Computed values

- C2NiTi4 (space group Cmcm, #63): LDA average DOS within approximately ±0.4 eV of the Fermi level 0.621 states/eV per atom
- indium vanadate (InVO4) (space group Cmcm, #63), Zn_V center, 1 out of 6: PBEsol ΔE_sub 10.1 eV
- samarium dihydride (SmH2) (space group Fm-3m, #225): PBEsol mean atomic volume 14 Å³ per atom; vs expt.: volume = 12.95 Å³/atom (diffraction)
- HfMoSn2Se8 (space group C2/m): rVV10 (remark: not the ground state) minimum optical phonon frequency ω_min at the Γ point (imaginary modes negative) -65.72 cm^-1
- Lu4Te2SeS (space group P2/m): HSEsol mean atomic volume 23 Å³ per atom
- PdRh2Y5 (space group Fmmm, #69): HSEsol average DOS within approximately ±0.4 eV of the Fermi level 0.681 states/eV per atom
- ISY (space group Pmmn, #59), 2D sheet, 2-layer stack: mTASK conduction band minimum below the vacuum level 2.9 eV
- GaInLaY, slab model of the (110) surface, ca. 8 Å thick, outermost indium exchanged for lead: HISS+SOC theoretical electronic band gap 0.0 eV
- HgK2Se4Sn (space group I-42m, #121), (100) slab, slab thickness = 12.0 Å: LAK conduction band minimum below the vacuum level 3.6 eV
- Hf2MoO6 (space group C2/m), V substituting for Hf, 12.5% V: HSE06 theoretical width of the largest electronic gap close to E_F 1.345 eV, theoretical E_LUMO − E_HOMO 1.345 eV, cell spin magnetic moment 9 μB, maximum site-projected spin moment 1.706 μB
- Au2CaGa2Sr (space group P-3m1, #164): rev-vdW-DF2 average DOS within approximately ±0.2 eV of the Fermi level 0.553 states/eV per atom
- Cd2Te3Zn (space group Cmc2_1, #36): PET-MAD-S 1.6 (machine-learned potential) arithmetic mean of the Voigt and Reuss shear moduli 15.34 GPa, VRH Young's modulus 40.89 GPa, highest Γ-point phonon frequency of the simulation cell 173.5 cm^-1, Poisson's ratio (Voigt–Reuss–Hill average) 0.333, longitudinal wave velocity of the polycrystalline aggregate 3.283 km s⁻¹, S-wave velocity of the polycrystalline material 1.643 km s⁻¹
- La2Pd6Zn (space group P-3m1, #164), (0001) slab, slab thickness = 11.7 Å: PBEsol surface energy 1.1 J/m^2
- AlFe2Pd8 (space group C2/m, #12): PBEsol shortest interatomic distance 2.603 Å
- BiK2S4Y (space group P2/m, #10): HSE06 theoretical width of the largest electronic gap close to E_F 2.852 eV, theoretical E_LUMO − E_HOMO 2.852 eV
- AuCs2CuI6 (space group I4/mmm, #139), (100) slab, slab thickness = 16.1 Å: r2SCAN ionization potential 5.9 eV
- Au3P7Sn (space group P2_1/m, #11), Al_Sn center, 1 out of 4: r2SCAN+rVV10 ΔE_sub -0.9 eV
- Pt2Si2TiZr (space group R3m, #160), V_Pt^0 center (next to 4 Si, 1 Ti and 3 Zr), 24-atom supercell, referenced to the pure elements: HSE06 (remark: doubtful: it includes the strain energy of another functional's geometry) formation energy E_f 3.2 eV
- Ag2GaSiSr, slab model of the (100) surface, approximately 9 Å thick, indexed in the ordered unit cell, with Au on the outermost Ag sites: PBEsol theoretical electronic band gap 0.0 eV
- InNi3S2Sn (space group R-3m, #166), Ge_In center, 1 out of 4: optB86b-vdW average DOS within approximately ±0.4 eV of the Fermi level 0.523 states/eV per atom
- Ga4Al4Te3Se5 (space group P3m1), P substituting for Te (site 1 of 3), 1 in 9: MACE-MPA-0+D3(BJ) (machine-learned potential) ΔE_sub 0.7 eV
- Cl2CsFHg (space group P2_1/m, #11), (010) slab, slab thickness = 6.7 Å: MS-B86bl (remark: doubtful: the cells may differ in a second way, such as a distortion that only some of them made, so their differences needn't come from the stated change) ionization potential 6.0 eV
- tetragonal scheelite bismuth vanadate, Mn_V center, 1 out of 4: PBEsol+SOC cell spin magnetic moment 1.99 μB, maximum site-projected spin moment 1.549 μB, maximum absolute site-resolved orbital moment m_orb 0.030 μB
- CoMg6Sn2 (space group P-62m, #189), Au_Mg center (13-fold site), 1 out of 18: r2SCAN ΔE_sub -0.2 eV